First-principles data

Q: What does hybrid DFT (HSE06) give for Na$_{2}$ZnSnSe$_{4}$ [#121] (ordered I$\bar{4}$2m structure with 100% unlike-atom pairs)?
A: The atomic volume is 24.5 Å3/atom.

Q: What does DFT (PBEsol) give for ordered CoGa$_{0.8}$Al$_{0.2}$ [#123] ([110] axis strained uniaxially by -0.75%)?
A: The atomic volume is 11.4 Å3/atom.

Task: estimate the DFT (PBEsol) result for Magnéli phase W$_{10}$O$_{29}$.
Answer: atomic volume 13.8 Å3/atom
When it is measured, the volume is 13.67 Å³/atom (diffraction).

Q: What does AM05 give for monoclinic KO$_{3}$Cl [#11]?
A: The atomic volume is 17.9 Å3/atom.
Experimentally, it has a volume of 17.05 Å³/atom (diffraction).